[r²SCAN] HfZr2(11-2) surface (C2/m): specific surface energy = 1.8 J m⁻²
[r2SCAN (on a learned potential's structures, which DFT didn't relax again where its forces were small, with any size correction from that potential's own relaxations)] LiMg3 (Fm-3m), ion: H, by: interstitial, directions: 3: 3D migration barrier of interstitial H = 0.08 eV
[VASP (PBEsol with hybrid band edges)] tantalum-doped WSe2 with a dopant concentration of 10^20.5 cm⁻³, annealed at 800 °C after growth at 1000 °C, an anion share of 0.5 and a hydrogen partial pressure of 10^−1.5 bar: base-10 logarithm of the hole concentration per cm³ = 20.50, acceptor ionisation energy = 0.158 eV, solid solubility as log10(atoms/cm³) = 20.78, supersaturation expressed as a chemical potential difference = -0.159 eV
[r²SCAN] Y2AlSi2(011) surface (Immm): E_vac − EF = 3.4 eV
[r²SCAN] CdSeO4 (I41/a): cell volume per atom = 12 A^3/atom
[r²SCAN] TaVO5(100) surface (Pnma): specific surface energy = 0.5 J m⁻²
[GGA-PBE] rock-salt ThGe(100) surface: specific surface energy = 0.9 J m⁻²
[RPBE] DyRh3B2(11-21) surface (P6/mmm): RPBE molecular adsorption energy of N2 = -0.51 eV
[r²SCAN] Y2O2Se(01-11) surface (P-3m1): specific surface energy = 0.7 J m⁻²
[r²SCAN] Li2PtSn (F-43m): net magnetization = 0.0 μB/atom
[HSE (25% exact exchange in Si, 33% in Ge) defect energies with mass action] Ge grown at 900 °C and doped with Ga to 10^20 cm⁻³ (remark: an upper limit): log10 of the compensating charge concentration in cm⁻³ = 12
[r2SCAN+rVV10] Ti2AlN MAX phase: cell volume per atom = 13 A^3/atom
[r²SCAN] Sc2O3 (R-3c): cell volume per atom = 12 A^3/atom; vs expt.: Sc2O3 (Ia-3): volume 11.96 Å³/atom (diffraction)
[r2SCAN+rVV10] CsCuAu2S2 (P-31m): E_f = -0.6 eV/atom
[r²SCAN] LaHoAl4 (F-43m): E_f = -0.5 eV/atom
[r2SCAN+rVV10] Zr2AsS2 (R-3m): cell volume per atom = 22 A^3/atom
[GGA-PBE] dhcp La(0001) surface (P6_3/mmc): specific surface energy = 0.7 J m⁻²
[GGA-PBEsol] LaNiGa2 (Cmcm): E_f = -0.6 eV/atom
[r²SCAN] BaPdH(130) surface (Cmcm): specific surface energy = 0.4 J m⁻²
[HSE] Li2ZnGeO4 (I-4): calculated band-gap energy = 5.0 eV
[HSE06+D3] chalcopyrite CuGaSe2: calculated minimum direct band gap = 1.55 eV, ρ_calc = 5.71 g/cm3, energy above the lowest-energy combination of other phases = -73 meV atom⁻¹; vs expt.: band gap 1.67 eV (chalcopyrite, direct), density 5.56 g/cm³ (chalcopyrite)
[r²SCAN] Mg2HfNb6O11 (P-3m1): K0 = 203 GPa
[r²SCAN] Li2HfCu (P4/nmm): ρ_calc = 5.93 g/cm3, cohesive energy per atom = 3.40 eV/atom, N(EF) = 0.45 per eV per atom
[our DFT code (PBEsol)] SiC: 4H-SiC with 2 C and 3 O added, in charge state −1, structure 308a7c: ΔE vs. initial structure = 2.06 eV
[r²SCAN] RbLaV2O7 (P6_3/mmc): net magnetization = 0.0 μB/atom
[r²SCAN] layered LiRhO2: K0 = 135 GPa
[r²SCAN] CsRh2Ge2 (I4/mmm): E_f = -0.5 eV/atom
[r2SCAN+rVV10] Pb(AsF6)F3(010) surface (C2/c): semilocal ionisation potential IP = E_vac − EV = 10.89 eV, electron affinity at the semilocal level = 9.65 eV
[drift-diffusion with HSE06 capture coefficients and PBE+U band edges corrected to HSE06] Sr impurity in 1000-nm-thick Ga21In15N36 with a doping density of 1 × 10¹⁸ cm⁻³: OCV = 1.38 V
[r2SCAN+rVV10] PoO2 (Fm-3m), (331) surface: specific surface energy = 0.8 J m⁻²
[r²SCAN] KPd2Ag(0001) surface (R-3m): specific surface energy = 0.6 J m⁻²
[r²SCAN] ErNiBC (P4/nmm): ρ_calc = 8.82 g/cm3, energy above the lowest-energy combination of other phases = -58 meV atom⁻¹, N(EF) = 0.17 per eV per atom